DFT (PBEsol) run on Heusler LiPd2Ga finished: cell volume per atom = 13 Å^3/atom
r²SCAN+rVV10 run on MgTiNi2Bi2 (I-42d) finished: cell volume per atom = 19 Å^3/atom
r2SCAN meta-GGA run on SrRhSi2 (Cmcm) finished: cell volume per atom = 20 Å^3/atom
r2SCAN meta-GGA run on Zr6RhTe2 (P-62m) finished: fraction of incident solar radiation absorbed by a flat surface = 42 %, localized surface plasmon resonance quality factor −ε1/ε2 at 633 nm = 0.00, reflectance R at λ = 633 nm = 55 %, luminous transmittance in daylight (10 nm film) = 21 %
HSE06 hybrid DFT run on AlSnAsO6 (P312) finished: cell volume per atom = 10 Å^3/atom
r2SCAN meta-GGA run on MgPdIn (F-43m) finished: fraction of incident solar radiation absorbed by a flat surface = 16 %, localized surface plasmon resonance quality factor −ε1/ε2 at 633 nm = 3.87, reflectance R at λ = 633 nm = 89 %, luminous transmittance in daylight (10 nm film) = 50 %
r2SCAN meta-GGA run on Pt4ZnAlSi (P4/mmm) finished: intrinsic resistivity at 300 K = 4 uOhm cm
r²SCAN+rVV10 run on Mg2PN3 (Cmc2_1) finished: theoretical energy band gap = 4.3 eV [observed: band gap = 5.3 eV (powder, N K-edge X-ray emission and absorption spectroscopy)]
r2SCAN meta-GGA run on YTl2O (P4/nmm) finished: ΔEf = -1.7 eV atom⁻¹
r2SCAN meta-GGA run on K2Bi7 (P-3m1) finished: net spin moment = 0.0 μ_B/atom
r²SCAN+rVV10 run on cubic KClO4 (F-43m) finished: net spin moment = 0.0 μ_B/atom
r²SCAN, of the electrons alone, at long wavelengths run on Li2SrGeO4 (lithium strontium germanate) (I-42m) finished: optical refractive index = 1.755, birefringence δ = 0.022